{"compound": "Hf3Se4", "space_group": "C2/m", "method": "SCAN+rVV10", "mean density of states in a window of roughly ±0.2 eV centred on E_F [states/eV per atom]": 0.453}
{"compound": "(100)-oriented LaScPt2Zn surface", "space_group": "I-4m2", "system": "6.1 Å film", "method": "DFT (PBEsol)", "mean density of states in a window of roughly ±0.2 eV centred on E_F [states/eV per atom]": 0.643}
{"compound": "Ag2ZnIn", "space_group": "I4/mmm", "system": "(100) surface, 6.2 Å film", "method": "DFT-LDA", "work function Φ [eV]": 4.54}
{"compound": "Ta3Nb8", "space_group": "C2/m", "system": "(001) surface, 18.6 Å film", "method": "HSE06 hybrid DFT", "remark": "doubtful: it includes the strain energy of another functional's geometry", "surface energy per unit area [J/m2]": 2.68}
{"compound": "(11-20)-oriented PtPd2Ge4 surface", "space_group": "R-3m", "system": "5.9 Å film", "method": "SevenNet-l3i5 (machine-learned potential)", "surface energy per unit area [J/m2]": 0.66}
{"compound": "Fe2Co4Ni3Pd", "space_group": "P1", "method": "DFT (PBEsol)", "mean density of states in a window of roughly ±0.4 eV centred on E_F [states/eV per atom]": 1.104, "spin polarisation in the vicinity of the Fermi level [%]": -55.15, "largest local magnetic moment (spin contribution) [Bohr magnetons]": 2.564, "mixing enthalpy with respect to C2/m FeCo2Ni2 and C2/m FeCo2Pd2 [meV/atom]": 12.47}
{"compound": "IrPtGe2Si2", "space_group": "C2/m", "method": "PET-OMat-S (machine-learned potential)", "V/N [A^3/atom]": 17.1}
{"compound": "Y2AlCo2Ir", "space_group": "C2/m", "method": "r2SCAN meta-GGA", "ΔE_f [eV per atom]": -0.47}
{"compound": "(110)-oriented TiSnS2Se2 surface", "space_group": "Imm2", "system": "10.2 Å film", "method": "HSE06 hybrid DFT", "calculated E_gap [eV]": 1.16}
{"compound": "MgRhSb", "space_group": "F-43m", "system": "(110) surface, 8.7 Å film", "method": "HISS", "mean density of states in a window of roughly ±0.2 eV centred on E_F [states/eV per atom]": 0.404}
{"compound": "(100)-oriented GeS2 surface", "space_group": "Fdd2", "system": "9.2 Å film", "method": "DFT (PBEsol)", "calculated lowest direct band-gap energy E_dir [eV]": 1.614}
{"compound": "GdAu2In", "space_group": "Fm-3m", "method": "PBEsol+SOC", "net magnetic moment μ [μB/atom]": 1.76}
{"compound": "ZnSnSb2", "space_group": "I-42d", "system": "vanadium dopant on a tin site, 1 in 8", "method": "DFT (PBEsol)", "remark": "doubtful", "substitutional energy [eV]": 1.65}
{"compound": "Mg3MoN3", "space_group": "Cmcm", "system": "carbon dopant on a nitrogen site (C_N) (site 2 of 2), 1 in 12", "method": "r2SCAN meta-GGA", "remark": "doubtful: the cells may differ in a second way, such as a distortion that only some of them made, so their differences needn't come from the stated change", "unit cell dimension a [Å]": 7.814, "b lattice parameter [Å]": 10.05, "c lattice constant [Å]": 4.493, "⟨d_NN⟩ (dopant site, 6-fold coordination) [Å]": 2.238, "volume change per atom [%]": 9.043}
{"compound": "L12 NbRh3", "method": "r2SCAN meta-GGA", "unit cell dimension a [Å]": 3.869, "volumetric mass density [g/cc]": 11.51, "avg. NN distance r_NN [Å]": 2.736, "mean Nb–neighbor distance (12 nearest neighbors) [Å]": 2.736, "measured": "a = 3.857 Å (diffraction)"}
{"compound": "Cs2PdHgBr6", "space_group": "I4/mmm", "system": "neutral Hg-on-Cs antisite, 40-atom cell", "method": "DD-r2SCANH", "remark": "doubtful", "calculated largest energy gap near the Fermi level [eV]": 1.410}